Calculated properties

Task: estimate the r²SCAN result for Ga₂Er₃ [I4/mcm].
Answer: mean net atomic charge of Er from Bader analysis 1.33 e and mean net atomic charge of Ga from Bader analysis -2.00 e

Task: estimate the r2SCAN+rVV10 result for BaPdBi [P63/mmc].
Answer: elastic stiffness constant C11 92.7 GPa, elastic stiffness constant C12 66.9 GPa, elastic stiffness constant C13 29.0 GPa, elastic stiffness constant C33 58.3 GPa and elastic stiffness constant C44 21.2 GPa

Q: What does r²SCAN give for KBaPO₄ (potassium barium phosphate) [Pnma]?
A: The K 3p PDOS per atom integrated over occupied states is 6.0, the mean energy of the filled potassium 3p states measured from the valence band edge is -11.72 eV, the Ba 5p PDOS per atom integrated over occupied states is 5.9, the mean energy of the filled barium 5p states measured from the valence band edge is -10.16 eV, the P 3p PDOS per atom integrated over occupied states is 1.1 and the mean energy of the filled phosphorus 3p states measured from the valence band edge is -4.39 eV.

Q: What does r²SCAN give for Ir₆Zr₃Si₅ [Pmmn]?
A: The dNN(Ir–Si) is 2.33 angstrom, the dNN(Zr–Si) is 2.82 angstrom and the dNN(Zr–Ir) is 2.84 angstrom.

Task: estimate the r2SCAN+rVV10 result for K2SiS4 [C2/m].
Answer: formation enthalpy -1.12 eV per atom

Q: What does r²SCAN give for Au₃Mn [I4/mmm]?
A: The resistivity–mean free path product along the worst axis is 28.0 ×10⁻¹⁶ Ω m².

Q: What does r2SCAN+rVV10 give for NbRb₂Cl₆ [I4/mmm]?
A: The electric field gradient (EFG) Vzz at rubidium nuclei is -0.83 ×10²¹ V/m², the Rb-site field-gradient asymmetry parameter is 0.00, the absolute value of the nuclear quadrupole coupling constant of rubidium is 2.66 MHz, the highest-frequency Rb NQR line is 1.33 MHz, the electric field gradient (EFG) Vzz at niobium nuclei is 11.4 ×10²¹ V/m² and the Nb-site field-gradient asymmetry parameter is 0.00.

Task: estimate the r²SCAN result for VBeNaS₃ [Cmcm].
Answer: energy above the convex hull 58 meV atom⁻¹, E_coh per atom 4.30 eV per atom and ρ 2.81 g/cm^3

Q: What does r²SCAN give for Li₆YbB₃O₉ [P2₁/c]?
A: The spin splitting between the valence band edges is 0.14 eV and the absolute difference between majority- and minority-spin CBM energies is 4.27 eV.

Task: estimate the r²SCAN result for Al₃Cu₂NiZr₂Hf [Amm2].
Answer: intensity reflection coefficient at 450 nm 52 %, intensity reflection coefficient at 550 nm 52 %, intensity reflection coefficient at 633 nm 54 % and intensity reflection coefficient at 650 nm 55 %

Task: estimate the r2SCAN+rVV10 result for Sc3Te3Se [I4132].
Answer: atomic volume 26.3 Å3/atom

Q: What does r2SCAN+rVV10 give for K4Pu3HfTe8 [R-3m]?
A: The Te 5s PDOS per atom integrated over occupied states is 1.7, the occupied Te 5s band centre relative to EF is -11.42 eV, the Te 5p PDOS per atom integrated over occupied states is 4.7 and the occupied Te 5p band centre relative to EF is -3.00 eV.

Task: estimate the r2SCAN+U result for MnCaF₆ [R3̄].
Answer: energy above the convex hull 0.0 meV atom⁻¹ and ρ 3.13 g/cm^3
Measurements on it find a density of 3.07 g/cm³ (LiSbF6 type, powder, X-ray density).

Q: What does r2SCAN+rVV10 give for C₁₇H₁₂ClN₃O₅ [P1̄]?
A: The VB1–VB2 splitting is 0.00 eV.

Q: What does r²SCAN give for YLa₄N₄ [C2/m]?
A: The modulus of rigidity is 55.0 GPa, the E-modulus is 134 GPa, the Poisson ratio is 0.22, the ρ is 6.56 g/cm^3, the incompressibility K is 78.2 GPa and the universal anisotropy is 0.05.

Q: What does r2SCAN+rVV10 shifted to the HSE06 gap give for MgCl2·4H2O [Pbcn]?
A: The E_onset (direct absorption, α = 1/μm) is 7.07 eV, the theoretical energy difference ΔE (absorption onset minus band gap) is 0.11 eV, the E_onset (direct absorption, α = 10/μm) is 7.67 eV, the direct absorption coefficient at 589 nm is 0.00 per μm and the ideal solar conversion efficiency of a 0.5 micron thick PV cell without phonon-assisted absorption is 0.0 %.

Task: estimate the r²SCAN result for PaScCa₂S₆ [P2₁/c].
Answer: mean net atomic charge of Ca from Bader analysis 1.56 e, mean net atomic charge of Sc from Bader analysis 1.89 e, mean net atomic charge of Pa from Bader analysis 2.35 e and mean net atomic charge of S from Bader analysis -1.23 e

Q: What does r²SCAN give for Y8Ag2In [C2/m]?
A: The mean net atomic charge of Y from Bader analysis is 1.07 e, the mean net atomic charge of Ag from Bader analysis is -2.87 e and the mean net atomic charge of In from Bader analysis is -2.84 e.

Task: estimate the r²SCAN result for GaPdZr₄ [P4/mcc].
Answer: atomic volume 20.3 Å3/atom

Q: What does HSE give for PaAgTl₂S₄ [P2/m]?
A: The theoretical smallest valence-to-conduction band separation at the same k-point is 1.41 eV, the theoretical Eg (with SOC) is 1.24 eV and the theoretical spin-orbit-corrected direct band-gap energy is 1.24 eV.

Task: estimate the r²SCAN result for LiCeOSe [P4/nmm].
Answer: energy above the convex hull 0.0 meV atom⁻¹, E_coh per atom 5.36 eV per atom and ρ 5.42 g/cm^3

Q: What does r²SCAN give for Zn₂Au₄CuGe [R3̄m]?
A: The atomic volume is 16.0 Å3/atom.

Task: estimate the r2SCAN+rVV10 result for PdC6N2H18Cl2 [C2/m].
Answer: atomic volume 9.2 Å3/atom
Experimentally, it has a volume of 9.79 Å³/atom (diffraction).

Q: What does r²SCAN give for Zr₂B [R3m]?
A: The Zr 4d PDOS per atom integrated over occupied states is 3.0, the occupied Zr 4d band centre relative to EF is -1.66 eV, the B 2p PDOS per atom integrated over occupied states is 2.5 and the occupied B 2p band centre relative to EF is -4.44 eV.

Q: What does r2SCAN+rVV10 give for InMgKAs₂ [C2/m]?
A: The mean energy of the filled arsenic 4s states measured from the valence band edge is -9.94 eV, the As 4p PDOS per atom integrated over occupied states is 4.3 and the mean energy of the filled arsenic 4p states measured from the valence band edge is -1.72 eV.

Q: What does r²SCAN give for Zn₂Ni₃La [P6/mmm]?
A: The dNN(Ni–Zn) is 2.45 angstrom and the dNN(La–Zn) is 3.02 angstrom.

Task: estimate the r²SCAN result for GaCu₈ [I4/mmm].
Answer: DOS at the Fermi level 0.30 per eV per atom

Q: What does r2SCAN shifted to the HSE06 gap give for Np₂ONS [P3m1]?
A: The ordinary refractive index at 589 nm is 3.08 and the refractive index for 589 nm light polarised parallel to the c-axis is 2.36.

Q: What does r²SCAN give for GaPd₅P [P4/mmm]?
A: The mean net atomic charge of Pd from Bader analysis is -0.14 e, the mean net atomic charge of Ga from Bader analysis is 0.68 e and the mean net atomic charge of P from Bader analysis is 0.04 e.

Task: estimate the r2SCAN+rVV10 result for IrAg₂LiF₈ [P2/m].
Answer: me* along [101] 0.80 m₀

Task: estimate the r²SCAN result for Np-237 Moessbauer spectrometry of NpZnYO₆ [P3̄1c].
Answer: Np Mössbauer isomer shift with respect to NpAl₂ -83 mm/s, neptunium nuclear quadrupole coupling e²Qq 13.52 mm/s, electric field gradient (EFG) Vzz at neptunium nuclei 6.91 ×10²¹ V/m² and Np-site field-gradient asymmetry parameter 0.00

Task: estimate the r2SCAN+rVV10 result for CeHBrCl [P6̄m2].
Answer: theoretical smallest valence-to-conduction band separation at the same k-point 0.80 eV